Computed values

BaTeO3 (space group P21/c) by r²SCAN => V/N 19.6 Å^3/atom [experimental value: BaTeO3 (P21/m): volume = 18.76 Å³/atom (diffraction)]
Ba3ScAl2O8 (space group C2/m) by r²SCAN => oxygen 2p occupation number per atom 5.2, centroid of the occupied O 2p PDOS (E_VBM = 0) -1.59 eV